Calculated properties

Fe2YO (Imma), -1.5% uniaxial strain along [010]
functional: DFT-PBEsol
atomic volume: 13.8 Å³ per atom

NaSrHfBiO6 (F-43m)
functional: WC
atomic volume: 14.2 Å³ per atom

Y3Pd2Zn4 (C2/m)
functional: PET-OMAD-S (machine-learned potential)
atomic volume: 19.0 Å³ per atom

PtSn4 (P3121)
functional: DFT-r2SCAN
atomic volume: 24.3 Å³ per atom
experiment: PtSn4 (Ccce): volume = 23.39 Å³/atom (diffraction)

pyrochlore Gd2Mn2O7
functional: PBE+U
atomic volume: 11.8 Å³ per atom

FeNi8Au2 (C2/m)
functional: MACE-MPA-0 (machine-learned potential)
atomic volume: 12.4 Å³ per atom

Hf4MnRh3 (P4/mmm), +1.6% uniaxial strain along [110]
functional: PET-OMAD-S (machine-learned potential)
atomic volume: 16.5 Å³ per atom

Ga4Al2As3Sb3 (P3m1), +3% biaxial strain in the (0001) plane
functional: MACE-MPA-0 (machine-learned potential)
atomic volume: 27.8 Å³ per atom

CsCl-type CuTi
functional: PET-OMat-S (machine-learned potential)
atomic volume: 14.6 Å³ per atom
experiment: CuTi (P4/mmm): volume = 14.08 Å³/atom (diffraction)

CrTiSiC3 (P3m1)
functional: DFT-PBEsol
atomic volume: 11.3 Å³ per atom

La3Cu (Pnma), -0.75% biaxial strain in the (001) plane
functional: DFT-PBEsol
atomic volume: 29.1 Å³ per atom

CdHgZn4O6 (P3m1)
functional: PET-OMAD-S+D3(BJ) (machine-learned potential)
atomic volume: 13.0 Å³ per atom